{"formula": "LaY2BiSe4", "sg": "P4/mmm", "xc": "LDA (VWN)", "calculated bandgap [eV]": 0.0}
{"formula": "hexagonal YH₂F", "sg": "P6/mmm, No. 191", "xc": "HSE06@PBE", "calculated bandgap [eV]": 2.3}
{"formula": "orthorhombic LaSO(110) surface", "sg": "Cmce, No. 64", "case": "10.7 Å film", "xc": "PBEsol", "calculated bandgap [eV]": 1.7, "observed": "LaSO (Cmce): optical gap = 2.56 eV (the onset of absorption within the sulphur pairs, at an unstated temperature, by diffuse reflectance, on a powder)"}
{"formula": "Ga2AlAsSb2", "sg": "Imm2", "case": "(010) surface, 8.5 Å film", "xc": "HSE06", "calculated bandgap [eV]": 1.3}
{"formula": "tetragonal InAl₂As₃(100) surface", "sg": "I4̄m2, No. 119", "case": "4.1 Å film", "xc": "SCAN", "calculated bandgap [eV]": 1.8}
{"formula": "hexagonal Al₂TeSe", "sg": "P6̄m2, No. 187", "xc": "r2SCAN+D4", "calculated bandgap [eV]": 1.3}
{"formula": "InAl2N3", "sg": "Pm", "xc": "HSE06@PBE", "calculated bandgap [eV]": 2.7}
{"formula": "rhombohedral Fe₃Co₂", "sg": "R3̄m, No. 166", "xc": "BLYP", "calculated bandgap [eV]": 0.0}